## orthorhombic PbSi2O5 (Pnma)
r²SCAN results
cell volume per atom: 14.6 Å³/atom

## orthorhombic SiS2 (Ibam)
r²SCAN+rVV10 results
cell volume per atom: 24.2 Å³/atom
measured: volume = 24.96 Å³/atom (diffraction)

## orthorhombic Hf9Be8Te8 (Pmm2)
r²SCAN+rVV10 results
cell volume per atom: 20.2 Å³/atom

## monoclinic BaVO6P (P2_1/c)
r²SCAN results
cell volume per atom: 13.8 Å³/atom
measured: volume = 13.70 Å³/atom (diffraction)

## triclinic Ac3SiO2N3 (P-1), spin-restricted
r²SCAN+rVV10 results
cell volume per atom: 15.7 Å³/atom

## trigonal NbTaC (P3m1)
r²SCAN results
cell volume per atom: 14.0 Å³/atom

## Na6(BO4)(BO3) (Pc)
HSE06 results
cell volume per atom: 12.2 Å³/atom

## tetragonal Zn2PCl (I-42d)
r²SCAN+rVV10 results
cell volume per atom: 21.5 Å³/atom

## PbAu7TcSb7F48 (P-1)
r²SCAN+rVV10 results
cell volume per atom: 14.7 Å³/atom

## tetragonal ScMg2CuTe4 (I-4)
r²SCAN+rVV10 results
cell volume per atom: 31.7 Å³/atom

## BeAu2O3(OH)F (Cmcm)
r²SCAN+rVV10 results
cell volume per atom: 12.2 Å³/atom

## tetragonal VCu3O4 (I-42m)
r²SCAN+U+rVV10 results
cell volume per atom: 11.3 Å³/atom

## hexagonal Ca4Ba3H12BrCl (P-6)
r²SCAN results
cell volume per atom: 16.2 Å³/atom

## orthorhombic NbBaO3 (Cmcm)
r²SCAN+rVV10 results
cell volume per atom: 14.5 Å³/atom
measured: NbBaO3 (Pm-3m): volume = 13.18 Å³/atom (diffraction)

## monoclinic Pt2IrMo (C2/m)
r²SCAN results
cell volume per atom: 14.9 Å³/atom

## Rb5Ca2Y2TaO10 (C2/m)
r²SCAN results
cell volume per atom: 16.5 Å³/atom